DFT results

Formula; Symmetry; Functional; Remark; Volume [Å³/atom]; experimental value
olivine-type Tm2ZnS4; -; PBE+D3; -; 22.7; volume = 23.21 Å³/atom (diffraction)
M'-yttrium tantalate; -; rev-vdW-DF2; -; 12.3; volume = 12.21 Å³/atom (diffraction)
K2CuIn3Se6; C2/c, no. 15; rVV10; -; 30.2; volume = 28.88 Å³/atom (293 K, diffraction)
monoclinic nickel diphosphide; -; r²SCAN+rVV10; -; 14.5; volume = 14.50 Å³/atom (diffraction)
LaOs4Sb12; Im-3, no. 204; r2SCAN; -; 24.2; -
La3Si2; P4/mbm, no. 127; r²SCAN0; -; 28.5; -
full-Heusler Rh2MnGe; -; r²SCANh; -; 13.7; -
orthorhombic perovskite NGO; -; LAK; -; 11.9; volume = 11.44 Å³/atom (diffraction)
TaCl3; C2/m; PET-OMat (a learned potential that was trained on PBE), at its own relaxed structure and not DFT's; -; 26.7; TaCl3 (Fd-3m): volume = 41.17 Å³/atom (diffraction)
Tl3CuNb2Se12; P21/c; B3LYP; it relaxed far from the starting structure; 33.4; volume = 26.09 Å³/atom (175 K, diffraction)
L12 Cu3Au; Pm-3m, no. 221; revPBE+D3; -; 12.6; volume = 13.08 Å³/atom (diffraction)
AlB2-type NbB2; P6/mmm; PBE+D3; -; 9.0; -